PBEsol predicts that HfTi2Mo(210) in F-43m, no. 216 has a work function φ of 3.74 eV. r²SCAN gives YB4(111) in P4/mbm, no. 127 a work function φ of 3.14 eV. In the lab, YB4 (phase not stated) shows a work function of 3.45 eV (1890 K, effective work function, approximate, thermionic emission). r2SCAN+rVV10 gives Rb4O(110) in I4/mmm, no. 139 a work function φ of 2.03 eV. PBEsol predicts that MgIrH2(101) in P4/mmm, no. 123 has a work function φ of 4.41 eV. r²SCAN predicts that Sc3AlH(110) in Pm-3m, no. 221 has a work function φ of 2.86 eV. r²SCAN gives TiFeRuSi(100) in P4/nmm, no. 129 (non-spin-polarized) a work function φ of 4.41 eV. r²SCAN gives YZnSn(0001) in P6_3/mmc, no. 194 a work function φ of 2.16 eV. r2SCAN+D4 predicts that monoclinic VTe2(001) has a work function φ of 5.14 eV. Experimentally, VTe2 (P-3m1) has a work function of 4.7 eV (film, 1 layer, (001) face, 300 K, synchrotron photoemission). r²SCAN gives NbP2(20-1) in C2/m, no. 12 a work function φ of 5.08 eV. r2SCAN+rVV10 predicts that KCaCu2Sb2(11-22) in P-3m1, no. 164 has a work function φ of 3.85 eV. r²SCAN predicts that antifluorite Rh2P(111) has a work function φ of 4.69 eV. r²SCAN predicts that the (012) surface of LaSeS in P21/c has a work function φ of 3.93 eV. r²SCAN predicts that LuC(331) in Fm-3m, no. 225 has a work function φ of 2.55 eV. r²SCAN gives LaCu4P3(113) in P4/nmm, no. 129 a work function φ of 3.97 eV. r²SCAN gives the (110) surface of fluorite-type CuAl2 in Fm-3m a work function φ of 4.61 eV. r²SCAN predicts that LiNbGa2(111) in P4/mmm, no. 123 has a work function φ of 4.12 eV.